Calculated properties

rhombohedral Cd3Pr [R-3m, #166], (0001) in-plane biaxial strain of -1% by DFT-LDA (remark: doubtful) → D(E) averaged from about 0.4 eV below to about 0.4 eV above EF 2.280 states/eV per atom
orthorhombic ordered Ge1.5Si1.5N4 [Imm2, #44], uniaxial strain ∥ [100]: -1.5% by PET-OMat-S (machine-learned potential) → mean atomic volume 9.2 Å³/atom
monoclinic Sn2Ge2Se3Te [Pm, #6], [010] axis strained by +1.6%, remaining dimensions unchanged by HSE06@PBE → theoretical band gap Eg 0.79 eV
monoclinic AsSb3 [Cm, #8] by rVV10 → theoretical band gap Eg 0.00 eV
monoclinic VPtSe4 [P2/m, #10], pressure: 6 GPa by SCAN → D(E) averaged from about 0.2 eV below to about 0.2 eV above EF 0.450 states/eV per atom, spin polarization near the Fermi level 44.40 %, largest atomic spin magnetic moment 1.602 μ_B
HfGeZr2S8 [C222] by PET-MAD-S 1.6 (machine-learned potential) → formation energy from the elements -1.26 eV per atom
In3Ga4AlP8 [Pm] by DFT (PBE) → formation energy from the elements -0.37 eV per atom
tetragonal PbTiO3 [P4mm], -0.8% uniaxial strain along [110] by r2SCAN meta-GGA (remark: without LO-TO splitting) → highest-frequency Γ mode without LO–TO splitting 726 cm⁻¹ [measured: unstrained PbTiO3 (tetragonal perovskite, P4mm): highest zone-centre phonon = 626.8 cm⁻¹ (ceramic, 300 K, unpolarised Raman)]
monoclinic Pb2LaPS6 [C2/m, #12] by rSCAN (remark: doubtful: the average over energy may be far from the value at the Fermi level itself, and can even change the other way) → D(E) averaged from about 0.2 eV below to about 0.2 eV above EF 0.125 states/eV per atom
trigonal WMoSe3Te [P3m1, #156], uniaxial strain ∥ [1-100]: -3% by HSE06@PBE → theoretical lowest direct bandgap 1.417 eV
Li2SiO3 [Cmc21], -2.4% biaxial strain in the (100) plane by PET-OMat-S (machine-learned potential) → mean atomic volume 9.8 Å³/atom [measured: unstrained Li2SiO3 (Cmc21): volume = 9.84 Å³/atom (diffraction)]
trigonal tantalum hemicarbide [P-31m, #162] by DFT (PBE) → formation energy from the elements -0.60 eV per atom [measured: Ta2C (P-3m1): formation enthalpy = -210 kJ/mol (298.15 K)]
orthorhombic NaFeMnO4 [Imma, #74], uniaxial strain ∥ [001]: +1.5% by DFT (PBEsol) → net magnetic moment μ 0.26 μ_B/atom
cubic strontium titanate [Pm-3m, #221] by AM05 → directional harmonic mean hole mass ⟨1/mh*⟩⁻¹ 1.134 m_0
ordered Cd0.5Zn0.5Cl2, nanosheet, in-plane strain: +0.5%, biaxial by HSE06 hybrid DFT → theoretical lowest direct bandgap 5.474 eV
rhombohedral CoNi3 [R-3m, #166], (0001) in-plane biaxial strain of +3% by r2SCAN meta-GGA → D(E) averaged from about 0.2 eV below to about 0.2 eV above EF 1.177 states/eV per atom, ⟨vF⟩ 3.119 10⁵ m/s, spin polarization near the Fermi level -76.24 %, largest atomic spin magnetic moment 1.924 μ_B [measured: unstrained CoNi3 (alloy, Fm-3m): ordered moment = 1.9 μB (for Co, neutron diffuse scattering)]
rhombohedral CsLaS2 [R-3m, #166], (0001) in-plane biaxial strain of +2% by DFT (PBEsol) → mean atomic volume 32.3 Å³/atom
tetragonal ZrNbN2 [P4/mmm, #123], [110] axis strained by -3%, remaining dimensions unchanged by DFT (PBE) → D(E) averaged from about 0.2 eV below to about 0.2 eV above EF 0.432 states/eV per atom, σ (uniaxial, tension positive) -21.10 GPa
monoclinic Na2H3CO4F [P21/m, #11], (010) in-plane biaxial strain of -2% by PBE+D3(BJ) → average electron effective mass 0.60 m_0
rhombohedral In2GaAlSb4 [R3m, #160], uniaxial strain ∥ [11-20]: -0.5% by DFT-LDA → theoretical band gap Eg 0.00 eV
tetragonal hafnium oxide [P42/nmc, #137] by revPBE → theoretical lowest direct bandgap 4.684 eV [measured: HfO2 (monoclinic, P21/c): smallest direct gap = 5.61 eV (powder, 300 K, diffuse reflectance)]
monoclinic Pb3HfTi2O9 [Cm, #8] by SevenNet-l3i5+D3(BJ) (machine-learned potential) → formation energy from the elements -2.45 eV per atom
monoclinic GeSi13 [Cm, #8] by DFT (PBE) (remark: doubtful: it includes the strain energy of another functional's geometry) → formation energy from the elements 0.01 eV per atom
MgHg3O4 [Amm2] by DFT-LDA → theoretical band gap Eg 0.00 eV
tetragonal Na4SrS2F2 [P4/mmm, #123] by PBE+D3(BJ) (remark: doubtful) → directional harmonic mean hole mass ⟨1/mh*⟩⁻¹ 1.909 m_0
tetragonal Nb2Ru3Co3 [P-4m2, #115] by DFT (PBEsol) → formation energy from the elements -0.16 eV per atom
monoclinic ordered Ge0.5Si2.5N4 [Pm, #6], (001) in-plane biaxial strain of -1% by r2SCAN meta-GGA → mean atomic volume 10.6 Å³/atom
zinc-blende GaSb [F-43m] by DFT (PBEsol) → mean atomic volume 28.6 Å³/atom
cubic rubidium sulfide by HSE06@PBE → theoretical band gap Eg 3.00 eV
orthorhombic ZnSnPAs [Pmm2, #25], [010] axis strained by +1%, remaining dimensions unchanged by DFT (PBE) → average nearest-neighbor distance 2.477 angstrom, d_min(As–first shell) 2.485 angstrom, d_max from As to its first coordination shell 2.649 angstrom
Si3As4 [P31c], -3.6% biaxial strain in the (0001) plane by PET-MAD-S 1.6+D3(BJ) (machine-learned potential) → mean atomic volume 21.7 Å³/atom
Ti3SSe5 [P3m1] by DFT (PBEsol) (remark: doubtful: it includes the strain energy of another functional's geometry) → formation energy from the elements -1.20 eV per atom